- rhombohedral CdP2S6Sn (#148), ultrathin sheet, 1 layer: r2SCAN meta-GGA VBM depth below vacuum 5.9 eV
- monoclinic titanium platinum nickel silicide (Ti2PtNiSi2) (#11), (010)-oriented surface, 3.7 Å film: DFT (PBE) electron work function 4.5 eV
- orthorhombic intermetallic IrSn4 (110) (#68), 11.3 Å film: DFT (PBE) surface energy γ 0.7 J m-2
- tetragonal TlInTe2 (I4/mcm), (101) surface, 10.9 Å film: r2SCAN meta-GGA surface energy γ 0.4 J m-2
- monoclinic LiS3SbSr (#14), Co_Li, 1 in 4: DFT (PBE) computed largest gap near EF 0.312 eV, computed energy gap between occupied and unoccupied states 0.312 eV
- tetragonal scandium gallium nitride (Sc3Ga2N5) (#139), (110)-oriented surface, 8.8 Å film: DFT (PBE) CBM depth below vacuum 2.9 eV
- orthorhombic Ga4In2P3Sb3 (#25), neutral Ga_Sb (site 2 of 2), 24-atom cell, from the pure elements: DFT (PBE) (remark: doubtful: it includes the strain energy of another functional's geometry) E_form 0.6 eV
- monoclinic C3Ge3Si5Sn (#6): DFT (PBEsol) average distance between Ge and its 4 nearest neighbours 2.401 angstrom, average distance between C and its 4 nearest neighbours 1.997 angstrom
- LiMnAsO4 (I-4), (100) surface, 5.0 Å film: PET-OMat-S (machine-learned potential) surface energy γ 0.5 J m-2
- 2H-aluminum nitride (10-10), 10.8 Å film: optB86b-vdW VBM depth below vacuum 5.8 eV; vs experimental value: AlN (P63mc): ionisation energy = 9.5 eV (air-exposed epitaxial film, unchanged after sputter and anneal, synchrotron ARUPS)
- cubic AsGa4P3 (#215), Sb_As, 1 in 4: HSE03 computed largest gap near EF 1.549 eV, computed energy gap between occupied and unoccupied states 1.549 eV; vs experimental value: GaP0.75As0.25 (alloy, F-43m): band gap = 2.12 eV (300 K, indirect, single-crystal epitaxial film, optical measurement)
- rhombohedral rubidium tin oxide (Rb2Sn2O3) (#166): DFT (PBEsol) (remark: doubtful) static relative permittivity 10
- rhombohedral lanthanum gallate (#167): PET-OMat-S (machine-learned potential) cell volume per atom 12 A^3/atom; vs experimental value: volume = 11.91 Å³/atom (diffraction)
- SiGeN2O (Cc): DFT (PBEsol) cell volume per atom 13 A^3/atom
- YPO4, (100) film, about 10 Å thick, with S for the outermost O: DFT (PBEsol) VBM depth below vacuum 5.5 eV
- rhombohedral GeMgO6Ti2 (#146): MACE-MPA-0 (machine-learned potential) cell volume per atom 11 A^3/atom
- monoclinic GeNiPdSi (001) (#4), 11.1 Å film: r2SCAN+rVV10 computed electronic band gap 0.0 eV
- tetragonal hafnium germanate (HfGeO4) (#88): r2SCAN meta-GGA cell volume per atom 10 A^3/atom; vs experimental value: volume = 10.34 Å³/atom (diffraction)
- AlVSe4 (I-4), neutral Al-on-V antisite, under +1.2% of biaxial strain in the (001) plane, 30-atom cell: DFT (PBEsol) (remark: doubtful: the moment doesn't fit the electron count, so bands are partly filled on this k-mesh) total magnetization of the cell 1.645 μB, maximum local spin moment 0.149 μB
- CaMg, (11-20) film, about 7 Å thick ({110} on the underlying cubic axes): DFT-LDA electron work function 2.8 eV
- tetragonal vanadium niobium oxide (VNbO4) (#109): DFT (PBEsol) cell parameter a 6.627 angstrom, cell length c 5.889 angstrom, density 5.338 g/cc, nearest-neighbor distance averaged over all atoms 1.950 angstrom, minimum nearest-neighbour distance 1.943 angstrom
- θ-Al2O3 (C2/m), neutral O vacancy (site 3 of 3), 30-atom cell, O-rich: DFT (PBEsol) E_form 6.6 eV
- TiSnGeSiO8 (P1): MACE-MPA-0 (machine-learned potential) shear modulus (VRH average) 13.45 GPa, Young's modulus (Voigt–Reuss–Hill average) 31.86 GPa, highest zone-center phonon frequency of the computed cell 1001 cm^-1, νH 0.184, polycrystalline P-wave velocity 3.472 km s⁻¹, transverse elastic wave velocity in the polycrystal 2.161 km s⁻¹
- trigonal barium sodium sulfide (BaNa2S2) (#164): r2SCAN meta-GGA cell parameter a 4.571 angstrom, cell length c 7.451 angstrom, density 3.047 g/cc, nearest-neighbor distance averaged over all atoms 2.891 angstrom, minimum nearest-neighbour distance 2.811 angstrom